DFT results

rhombohedral PbCdTe2 (R3m), fixed CdHgTe2 cell
functional: DFT (PBEsol)
computed minimum direct energy gap: 1.365 eV

laffittite (HgAgAsS3), biaxially strained by -3% in the (001) plane
functional: DFT-LDA
computed minimum direct energy gap: 1.249 eV
experiment: unstrained HgAgAsS3 (Cc): band gap = 1.9 eV (powder)

1T-CrSe2, +3% [11-20] uniaxial strain, lateral dimensions fixed
functional: DFT-LDA
mean density of states in a window of roughly ±0.2 eV centred on EF: 0.653 states/eV per atom
mean Fermi speed: 3.441 10⁵ m/s
spin polarization near the Fermi level: 66.55 %
largest local spin magnetic moment μ_spin: 2.725 μ_B

PtSi (P63mc)
functional: DFT-LDA
V/N: 18.5 Å^3/atom
experiment: PtSi (Pnma): volume = 14.79 Å³/atom (diffraction)

B2 PdCu (Pm-3m)
functional: DFT (PBEsol)
a: 2.962 Å
calculated density: 10.87 g/cm³
mean nearest-neighbour distance: 2.565 Å
experiment: a = 2.99 Å (CsCl type)

Mg3FeSi2O8 (Pmc21)
functional: PBE+U
V/N: 10.9 Å^3/atom

CdMgSTe (R3m)
functional: HSE06@PBE
computed band gap: 1.44 eV

Zr3SSe3Te2, free-standing 2D crystal
functional: optB88-vdW
remark: doubtful
WF: 5.18 eV

WMoO6 (P21), -1% biaxial strain in the (001) plane
functional: PET-MAD-S 1.6 (machine-learned potential)
V/N: 13.8 Å^3/atom

tetragonal Nb2SrBaO6 (P4/mmm)
functional: MS2
mean density of states in a window of roughly ±0.2 eV centred on EF: 0.261 states/eV per atom

trigonal Mg6S2Se3Te (P3m1)
functional: DFT (PBEsol)
electron band mass: 0.21 m₀

InBN2 (P-4m2), +0.5% uniaxial strain along [110]
functional: DFT (PBE)
a: 2.950 Å
c: 4.692 Å
calculated density: 6.248 g/cm³
mean nearest-neighbour distance: 1.794 Å
shortest B nearest-neighbour distance: 1.680 Å
maximum distance from B to its first-shell neighbors: 1.680 Å

monoclinic MoTi3Si4 (Pm)
functional: r2SCAN+rVV10
remark: doubtful: it includes the strain energy of another functional's geometry
enthalpy of formation: -0.67 eV/atom

gamma-CuI (F-43m)
functional: PW91
V/N: 28.1 Å^3/atom
experiment: volume = 29.08 Å³/atom (diffraction)

rhombohedral Ag2ReCl6 (R-3)
functional: DFT (PBE)
net spin moment: 0.33 μ_B/atom

SnS2, free-standing 2D crystal, fixed PtS2 cell
functional: rev-vdW-DF2
electron affinity (EA): 5.21 eV

tetragonal Na4AsBr (I4/mmm), biaxially strained by -3% in the (001) plane
functional: PET-OMAD-S (machine-learned potential)
energy relative to the unstrained structure: 7.295 meV per atom
direction-averaged in-plane stress σip (positive for tension): -1.460 GPa

monoclinic Al5Cu4Au (C2/m)
functional: DFT (PBE)
enthalpy of formation: -0.25 eV/atom

rhombohedral MgPbS2 (R-3m)
functional: r2SCAN0
computed band gap: 2.17 eV

rocksalt AgCl (Fm-3m)
functional: PBE0@PBE
computed band gap: 3.12 eV
experiment: band gap = 3.2 eV (indirect)

orthorhombic Cr2Cd2O5 (Ima2)
functional: PBE+U
V/N: 12.7 Å^3/atom

monoclinic GeSi2 (C2/m), +2.4% [100] uniaxial strain
functional: DFT (PBEsol)
energy relative to the unstrained structure: 5.874 meV per atom
longitudinal stress in uniaxial tension (+) or compression (−): 3.738 GPa

Pb2HfZrO6 (P4/mmm)
functional: vdW-DF-cx
remark: doubtful
electron band mass: 0.27 m₀

NiMnP2S6, free-standing 2D crystal, uniaxially strained by -2% along a shortest lattice vector
functional: SevenNet-l3i5 (machine-learned potential)
energy relative to the unstrained structure: 1.809 meV per atom
σ2D (uniaxial, tensile positive): -0.977 N/m